stannite-type Cu₂HgSiTe₄ (+2% (110) biaxial strain) was studied in HSE06, where its volume equals 29 Å³ per atom.

NbWRu₆Si₄ [I4/mmm] (-0.5% strain applied along the [001] axis) was studied in PET-OMAD-S (machine-learned potential), where its lowest optical phonon at the zone centre (negative if imaginary) equals 73.26 cm⁻¹.

WMo [P42/mmc] was studied in r2SCAN, where its density of states within about 0.2 eV of the Fermi level equals 0.426 states/eV per atom.

Cu₃TaSe₃Te [R3m] was studied in r²SCAN+D3(BJ), where its mean electron effective mass equals 1.03 electron masses.

Within GW (G0W0@HSE06), BaTe [P63/mmc] is found to have a computed band gap of 2.6 eV.

V7Cr [P-4m2] was studied in r²SCAN+rVV10, where its density of states within about 0.4 eV of the Fermi level equals 1.170 states/eV per atom and its energy of mixing from Cr and V in the Pm-3n structure equals -0.494 meV/atom.

Within PBEsol, Rb₂CdGeSe₄ [I4̄2m] (same cell size and shape as K₂CdGeSe₄) is found to have a static dielectric constant of 9.

Within PBEsol, Zr₃IrAu₂Zn₃ [P6̄2m] is found to have a bulk modulus of 147 GPa.

NbNi₆Si [P6̄m2] was studied in r²SCAN+rVV10, where its density of states within about 0.2 eV of the Fermi level equals 0.387 states/eV per atom.

Within PBEsol0, Mg2Zn4SSe2Te3 [Pm] (remark: doubtful: it includes the strain energy of another functional's geometry) is found to have an energy of mixing from Zn6SSe2Te3 and Mg6SSe2Te3 in the Pm structure of 16.59 meV/atom.

Within HSE06, Al₃As₂Sb [Pmn2₁] (remark: doubtful: it includes the strain energy of another functional's geometry) is found to have a formation energy of -0.5 eV per atom.

La₂ZnHg₅Si₂ [Amm2] was studied in HSE06, where its formation energy equals -0.4 eV per atom.

MoO₂ [R3m] was studied in optB88-vdW, where its lowest optical phonon at the zone centre (negative if imaginary) equals 461.7 cm⁻¹.

Within PBEsol, Ag₂AuIn [F4̄3m] is found to have a volume of 18 Å³ per atom.

Within PBEsol, Al₃AsSb₂ [Imm2] (at p = 3 GPa) is found to have a volume of 26 Å³ per atom.

Within PBEsol, PbSi₃ [P3m1] (same cell size and shape as SnSi₃) is found to have a density of states within about 0.2 eV of the Fermi level of 0.211 states/eV per atom and a mean Fermi velocity of 4.128 10⁵ m/s.

ZrNiCuAl [F4̄3m] was studied in PET-OMAD-S (machine-learned potential), where its shear modulus (Hill average) equals 39.72 GPa, its Young's modulus (Hill average) equals 108.8 GPa, its elastic constant C11 equals 182.0 GPa, its elastic constant C12 equals 118.1 GPa, its elastic constant C44 equals 45.93 GPa and its Poisson's ratio (Hill average) equals 0.370.

Experimentally, unstrained CaWO4 (I41/a) has a volume of 13.03 Å³/atom (diffraction). CaWO₄ [P2/c] (+0.8% (100) biaxial strain) was studied in PET-MAD-S 1.6 (machine-learned potential), where its volume equals 13 Å³ per atom.

Within PBEsol, LaAgZnGa2 [I-4m2] is found to have an elastic constant C33 of 129.4 GPa, an elastic constant C44 of 53.40 GPa, a Drude plasma energy (mean over directions) of 5.342 eV, a Drude plasma energy (in the basal plane) of 5.005 eV, a Drude plasma energy (along c) of 5.959 eV and a resistivity times mean free path, ρλ (mean over directions) of 13.94 10⁻¹⁶ Ω m².

In₂BNSb₂ [Cm] was studied in PBEsol, where its formation energy equals 0.1 eV per atom.

Ag₃CuCl₄ [I4̄2m] (+3.6% (100) biaxial strain) was studied in GFN1-xTB (tight binding), where its computed band gap equals 1.8 eV.

ScAlN2 [R-3m] (+3% biaxial strain in the (0001) plane) was studied in r2SCAN, where its energy relative to the unstrained cell equals 29.90 meV/atom and its mean in-plane stress, positive in tension equals 15.66 GPa.

Within HSE06, Cd₃Hg₂Se₅ [I4̄m2] (+2% strain applied along the [100] axis) is found to have a computed band gap of 0.7 eV.

When PdCoO2 (R-3m) is measured, the highest zone-centre phonon is 730 cm⁻¹ (delafossite, single crystal). delafossite PdCoO₂ was studied in PBEsol (remark: without LO-TO splitting), where its highest zone-center phonon frequency equals 689 cm⁻¹.